DFT results

| Compound | Symmetry | System | Theory | Remark | Result | expt. |
|---|---|---|---|---|---|---|
| Pd2Co3In2 | C2/m | - | DFT (PBEsol) | - | volume 14.4 Å³/atom | - |
| Sc2Al3BN6 | R3 | +3% biaxial strain parallel to (0001) | DFT (PBEsol) | - | volume 10.8 Å³/atom | - |
| CrNiSi | Pnma | spins parallel | DFT (PBEsol) | - | largest spin moment on one atom 1.700 μB; density of states within about 0.4 eV of the Fermi level 0.872 states/eV per atom; spin polarisation near the Fermi level 28.61 % | - |
| FePt2Ni6 | C2/m | - | r2SCAN meta-GGA | - | net magnetic moment 0.90 μB/atom | - |
| monoclinic BaBiO3 | C2/m | at 12 GPa | HISS | - | volume 15.0 Å³/atom | BaBiO3 (C2/m) at ambient pressure: volume 16.35 Å³/atom (diffraction) |
| LiZrNiIn | P4/nmm | - | MACE-MPA-0 (machine-learned potential) | - | elastic constant C44 37.87 GPa; Poisson's ratio (Hill average) 0.286; longitudinal speed of sound in a polycrystal 4.303 km/s; transverse speed of sound in a polycrystal 2.355 km/s; elastic Debye temperature 303.7 K | - |
| ZrTa3C4 | Pm-3m | - | HSE06 hybrid DFT | - | density of states within about 0.2 eV of the Fermi level 0.221 states/eV per atom | - |
| VPd3 | P63/mmc | - | HISS | - | net magnetic moment 0.00 μB/atom | - |
| YScRh2Te2 | P-4m2 | - | DFT (PBEsol) | - | mean electron effective mass 0.22 m_e | - |
| ordered Cs0.5Rb0.5AgS0.5Se0.5 | Amm2 | - | DFT (PBEsol) | - | volume 35.9 Å³/atom | - |
| Bi4SiSe8 | F-43m | - | SevenNet-0 (machine-learned potential) | - | longitudinal speed of sound in a polycrystal 2.224 km/s; transverse speed of sound in a polycrystal 0.807 km/s; elastic Debye temperature 86.44 K | - |
| Pd4In3Sn3 | P-1 | - | r2SCAN+D3(BJ) | doubtful: it includes the strain energy of another functional's geometry | formation energy -0.43 eV/atom | - |
| ordered W0.5Mo0.5O3 | R3m | -1.5% biaxial strain parallel to (0001) | mTASK | - | hole mass (harmonic mean over directions) 1.594 m_e | - |
| FePt6In | P4/mmm | - | BEEF-vdW | - | formation energy -0.27 eV/atom | - |
| ordered In0.25Al0.75P | P3m1 | - | HSE06 hybrid DFT | - | theoretical smallest direct gap 2.511 eV | - |
| Li4BaAs2 | R-3m | - | HSE06 hybrid DFT | - | theoretical smallest direct gap 1.799 eV | - |
| L10 FePt | P4/mmm | +3% shear strain between [110] and [001] | DFT (PBEsol) | - | net magnetic moment 1.60 μB/atom | unstrained FePt (P4/mmm): net moment 1.7 μB/atom |
| In4AlN3P2 | Cm | - | HISS | doubtful | theoretical smallest direct gap 0.541 eV | - |
| BaSc2SnO6 | P4/mmm | - | r2SCAN meta-GGA | - | density 5.376 g/cm³; mean distance to the nearest neighbour 2.186 Å; lattice constant a 4.097 Å; lattice constant c 8.134 Å; mean distance from the Sc site to its 6 nearest neighbours 2.051 Å | - |
| Mn3Pt2PdNi6 | Pmm2 | - | HSE06 hybrid DFT | - | theoretical band gap 0.00 eV | - |
| AuVF6 | R-3 | - | TM | - | volume 13.0 Å³/atom | - |
| MoCr3B4 | Pm | - | MGGAC | - | density of states within about 0.2 eV of the Fermi level 0.664 states/eV per atom | - |
| Mg5ZnSSe5 | R3 | - | DFT (PBEsol) | - | elastic constant C13 37.75 GPa; elastic constant C33 74.98 GPa; elastic constant C44 15.21 GPa; Poisson's ratio (Hill average) 0.357; longitudinal speed of sound in a polycrystal 4.646 km/s; transverse speed of sound in a polycrystal 2.191 km/s | - |
| MgTaIr2 | P4/mmm | - | HSE06 hybrid DFT | - | theoretical band gap 0.00 eV | - |